According to r2SCAN meta-GGA, BaSrSn in Pnma, no. 62 has a strongest IR peak position of 65 cm-1, an IR intensity of the most intense mode of 142 km/mol, a total IR intensity of 647 km/mol and a highest polar LO phonon frequency of 137 cm-1. According to r2SCAN + spin-orbit coupling, n-type carriers in BaLaAuTe2Se in Cmcm, no. 63 (remark: The undoped crystal's own electrons and holes change the coefficient by 10 μV/K or more up to 10¹⁸ per cm³ at 900 K, and the second set's often at heavier doping and lower temperature too. Those values hang on the gap, and on giving electrons and holes the same relaxation time. r2SCAN usually makes a gap too narrow. HSE06 gives these bands a gap of 1.31 eV) has a S at carrier concentration 1e+18 cm⁻³ and T = 600 K of -571 μV/K, a S at carrier concentration 1e+19 cm⁻³ and T = 600 K of -374 μV/K, a S at carrier concentration 1e+20 cm⁻³ and T = 600 K of -190 μV/K and a S at carrier concentration 1e+21 cm⁻³ and T = 600 K of -65 μV/K. According to r2SCAN meta-GGA, kilchoanite (Ca3Si2O7) has an electron Fröhlich coupling constant of 2.66, a polaron binding energy for electrons of 170 meV, a polaronic electron mass of 0.90 m_e and a mean polar LO phonon energy of 61 meV. At the r2SCAN meta-GGA level, Er3GaS6 in Cmc21, no. 36 shows an rms vibrational amplitude of erbium along a single axis at T = 0 K of 0.034 angstrom, an rms vibrational amplitude of gallium along a single axis at T = 0 K of 0.042 angstrom and an rms vibrational amplitude of sulfur along a single axis at T = 0 K of 0.050 angstrom. According to r2SCAN meta-GGA, AgCrZrS4 in P2/m, no. 10 has a gravimetric heat capacity at constant volume (298 K) of 0.419 J/(g K). At the r2SCAN+U and HSE06 level, CuFeCr4S8 in F-43m (remark: signs depend on the cell's orientation) shows an e14 coefficient of -0.03 C m⁻². At the r2SCAN+rVV10 level, InTe in R-3m, no. 166 shows a computed min. direct gap (incl. SOC) of 0.61 eV. In the lab, InTe (tetragonal TlSe-type, I4/mcm) shows a band gap of 0.4 eV (77 K, scanning tunnelling spectroscopy). According to r2SCAN + spin-orbit coupling, holes in the valence band of BaLaAgSe3 in Cmcm, no. 63 has a S at carrier concentration 1e+18 cm⁻³ and T = 600 K of 617 μV/K, a S at carrier concentration 1e+19 cm⁻³ and T = 600 K of 420 μV/K, a S at carrier concentration 1e+20 cm⁻³ and T = 600 K of 232 μV/K and a S at carrier concentration 1e+21 cm⁻³ and T = 600 K of 90 μV/K. According to r2SCAN meta-GGA, LiLa2HO3 in Immm, no. 71 has an average on-site IFC (Li) of 97 N/m, an average on-site IFC (La) of 191 N/m, an average on-site IFC (O) of 114 N/m and an average on-site IFC (H) of 67 N/m. According to r2SCAN meta-GGA, AgCrTiS4 in I212121, no. 24 (for T = 300 K) has a lattice thermal conductivity (kL) of 2.3 W/(m·K), a lattice thermal conductivity κl in the absence of isotopic disorder of 2.3 W/(m·K), a lattice contribution to the thermal conductivity with 100 nm grains of 1.7 W/(m·K), a thermal diffusivity α (lattice only) of 1.2 mm²/s, an isochoric volumetric heat capacity of 1.94 MJ/(m³ K) and a heat-capacity-weighted relative anharmonic linewidth (% of phonon frequency) of 3.8. At the r2SCAN+U level, Mn7SiO12 in I41/acd, no. 142 (for T = 600 K) shows a cubic anharmonicity of the forces at classical thermal amplitudes as a percentage of the harmonic term of 20, a percent 4-phonon contribution to τ⁻¹ of heat-carrying phonons of 17 and a 100 × κC/(κP + κC) of 54. According to r2SCAN + spin-orbit coupling, holes in the valence band of Cs2PtF6 in P-3m1, no. 164 (remark: The holes are so heavy that they may hop rather than move in bands, which the calculation assumes) has a maximum power factor divided by relaxation time at 300 K of 0.31 ×10¹⁰ W/(m K² s), a maximum power factor divided by relaxation time at 600 K of 0.16 ×10¹⁰ W/(m K² s) and a maximum power factor divided by relaxation time at 900 K of 0.11 ×10¹⁰ W/(m K² s). At the r2SCAN meta-GGA level, RbSn2(AsO4)3 in R-3c, no. 167 (remark: has imaginary modes) shows a minimum phonon frequency (negative if imaginary) of -83 cm-1 and a highest lattice vibrational frequency of 1009 cm-1. At the r2SCAN+rVV10 level, half-Heusler LiMgBi in F-43m, no. 216 (for T = 300 K) shows a lattice thermal conductivity (kL) of 7.4 W/(m·K), a lattice thermal conductivity κl in the absence of isotopic disorder of 7.5 W/(m·K), a lattice contribution to the thermal conductivity with 100 nm grains of 3.5 W/(m·K), a thermal diffusivity α (lattice only) of 4.9 mm²/s, an isochoric volumetric heat capacity of 1.50 MJ/(m³ K) and a heat-capacity-weighted relative anharmonic linewidth (% of phonon frequency) of 2.1. As measured, it has a thermal conductivity of 5.2 W/(m K) (single crystal, 300 K, thermal transport on a homemade instrument). According to r2SCAN meta-GGA, Ag2MnCr2S6 in C2/m, no. 12 (for T = 600 K) has a cutoff frequency for 50% of the phonon heat transport of 107 cm-1 and a cutoff frequency for 90% of the phonon heat transport of 196 cm-1. According to r2SCAN meta-GGA, TbPt2Si2 in I4/mmm has a vibrational Helmholtz free energy at 50 K of 32 meV per atom, a vibrational Helmholtz free energy at 100 K of 27 meV per atom, a vibrational Helmholtz free energy at 200 K of 4 meV per atom, a vibrational Helmholtz free energy at 298 K of -29 meV per atom, a vibrational Helmholtz free energy at 600 K of -171 meV per atom and a vibrational Helmholtz free energy at 1000 K of -419 meV per atom. At the r2SCAN meta-GGA level, ZnS in P63mc, no. 186 shows a NLO coefficient d_powder of 6.13 pm/V, a max. d_SHG (all polarizations parallel) of 11.5 pm/V and a Miller's delta of 0.071 pm/V. According to r2SCAN+rVV10, SiAsSe in Pnna, no. 52 (for T = 600 K) has a Λ_median of heat-carrying phonons of 32 nm, a v_median of heat-carrying phonons of 2.1 km s⁻¹ and a median τ of heat-carrying phonons of 14 ps. According to r2SCAN meta-GGA, BaSc2F8 in C2/m, no. 12 has a ΔHf of -4.25 eV atom⁻¹. At the r2SCAN meta-GGA level, Ba4ZrN4 in P-1 (at 300 K) shows a phonon thermal conductivity along the a axis of 1.1 W/(m·K), a κL along b of 0.95 W/(m·K) and a c-axis phonon thermal conductivity kph of 1.1 W/(m·K). At the HSE06 + spin-orbit coupling level, n-type carriers in K2NiAs2 in Cmcm, no. 63 shows a peak τ-scaled power factor σS²/τ at 300 K under the constraint abs(S) ≥ 100 μV K⁻¹ of 14 ×10¹⁰ W/(m K² s) and a peak τ-scaled power factor σS²/τ at 600 K under the constraint abs(S) ≥ 100 μV K⁻¹ of 37 ×10¹⁰ W/(m K² s). At the r2SCAN+U level, LiCoAsO4 in Pnma (at 300 K) shows a cutoff frequency for 50% of the phonon heat transport of 60 cm-1 and a cutoff frequency for 90% of the phonon heat transport of 156 cm-1. According to r2SCAN+rVV10, In2SeS2 in I41md, no. 109 (remark: without LO-TO splitting) has an ω_max(Γ) of 354 cm-1. At the r2SCAN+rVV10 level, alpha-V2O5 in Pmmn (at 300 K) shows a cutoff frequency for 50% of the phonon heat transport of 92 cm-1 and a cutoff frequency for 90% of the phonon heat transport of 367 cm-1. At the r2SCAN meta-GGA level, ZrCuSiAs in P4/nmm, no. 129 shows a highest phonon energy ħω_max of 41 meV. According to HSE06 + spin-orbit coupling, n-type carriers in CuPSe4 in C2/c, no. 15 has a S at carrier concentration 1e+18 cm⁻³ and T = 300 K of -606 μV/K, a S at carrier concentration 1e+19 cm⁻³ and T = 300 K of -410 μV/K, a S at carrier concentration 1e+20 cm⁻³ and T = 300 K of -228 μV/K and a S at carrier concentration 1e+21 cm⁻³ and T = 300 K of -72 μV/K. According to HSE06 hybrid DFT, Ba2MgC6O6N6 in R-3, no. 148 has a high-frequency dielectric constant of 3.21, an index of refraction of 1.79, a linear birefringence of 0.297, a sub-gap reflectivity R of 0.081 and an electronic polarisability of 24.2 Å³ per formula unit. At the r2SCAN meta-GGA level, VS in P63/mmc, no. 194 shows a NN V–S separation of 2.50 angstrom. According to r2SCAN + spin-orbit coupling, holes in the valence band of MgZnSe2 in Pna21, no. 33 has a S at carrier concentration 1e+18 cm⁻³ and T = 900 K of 701 μV/K, a S at carrier concentration 1e+19 cm⁻³ and T = 900 K of 503 μV/K, a S at carrier concentration 1e+20 cm⁻³ and T = 900 K of 308 μV/K and a S at carrier concentration 1e+21 cm⁻³ and T = 900 K of 134 μV/K. According to r2SCAN meta-GGA, Ca2Ni3Cu in R-3m has a highest phonon energy ħω_max of 32 meV. At the r2SCAN meta-GGA level, low-BaSi2O5 (for T = 600 K) shows a cubic anharmonicity of the forces at classical thermal amplitudes as a percentage of the harmonic term of 20, a percent 4-phonon contribution to τ⁻¹ of heat-carrying phonons of 22 and a 100 × κC/(κP + κC) of 33. At the HSE06 + spin-orbit coupling level, holes in the valence band of CdGaON in Pca21, no. 29 shows a maximum power factor divided by relaxation time at 300 K of 12 ×10¹⁰ W/(m K² s), a maximum power factor divided by relaxation time at 600 K of 27 ×10¹⁰ W/(m K² s) and a maximum power factor divided by relaxation time at 900 K of 39 ×10¹⁰ W/(m K² s).